Computed values

PtGe (F-43m) (at 4 GPa) was studied in GGA-PBEsol, where its total density of states (TDOS) at EF equals 0.414 states/eV per atom and its average band velocity magnitude at EF equals 9.649 10⁵ m/s.

Within GGA-PBE, Zr2SnPtS8 (C2/m, No. 12) (C2/m chemical order, 67% hetero-pairs) is found to have a calculated E_gap of 0.58 eV.

Within GGA-PBEsol, GeSi2 (P-3m1, No. 164) ((0001) plane strained biaxially by +3.6%) (remark: without LO-TO splitting) is found to have a highest optical phonon frequency at Γ of 477 1/cm.

Within r²SCAN, LaAu (Cmcm, No. 63) (remark: without LO-TO splitting) is found to have a highest optical phonon frequency at Γ of 121 1/cm.

PtS2 (P-3m1, No. 164) was studied in GFN1-xTB (tight binding) (remark: without LO-TO splitting), where its highest optical phonon frequency at Γ equals 263 1/cm. Experimentally, PtS2 (P-3m1) has a highest zone-centre phonon of 343 cm⁻¹ (film, Raman).

W2MoSi6 (C222, No. 21) (biaxially strained by +2.4% in the (100) plane, cell otherwise fixed) was studied in MACE-MPA-0 (machine-learned potential), where its min. optical phonon freq. at Γ (imag. as negative) equals 106.0 1/cm.

Mg3Se2Te (P63mc) was studied in GGA-PBEsol, where its direction-averaged hole mass mh (harmonic mean) equals 0.532 mₑ.

Within SevenNet-0 (machine-learned potential), HfZrSnS6 (P3m1, No. 156) is found to have a formation energy from the elements of -1.00 eV/atom.

LiCoZr2F11 (C2/m, No. 12) was studied in PBE+U, where its cell parameter a equals 8.950 Å, its unit cell dimension b equals 6.659 Å, its c lattice constant equals 7.895 Å and its lattice angle β of the conventional cell equals 117.0 °.

4H-SiC (initially P63mc, polymorph 1) was studied in PET-OMAD-S (machine-learned potential), where its relative total energy (R3m phase taken as zero) equals 0.44 meV/atom.

Within GGA-PBEsol, Eu2AgCuAs2 (P-6m2) (on the lattice of Eu2AgCuP2) is found to have a calculated E_gap of 0.00 eV.

Within GGA-PBEsol, LaAuCdCu (F-43m) (at 8 GPa) is found to have a density of states within about 0.2 eV of the Fermi energy of 0.831 states/eV per atom and an average band velocity magnitude at EF of 4.729 10⁵ m/s.

Li4SrSe2I2 (P4/mmm, No. 123) was studied in GGA-PBEsol, where its min. optical phonon freq. at Γ (imag. as negative) equals 22.62 1/cm.

Within rev-vdW-DF2, PbCdCl4 (P2/m, No. 10) is found to have a CBM effective mass of 0.69 mₑ.

Within r²SCAN, a sheet of TlGaSe2 (remark: doubtful) is found to have a VBM depth below vacuum of 5.37 eV.

Sr2ZrTiO6 (P4/mmm, No. 123) was studied in GGA-PBEsol, where its mass density equals 5.245 g/cc, its average nearest-neighbor distance equals 2.131 Å, its cell parameter a equals 4.031 Å, its c lattice constant equals 7.994 Å and its ⟨dNN⟩ (Sr site, 12-fold coordination) equals 2.843 Å.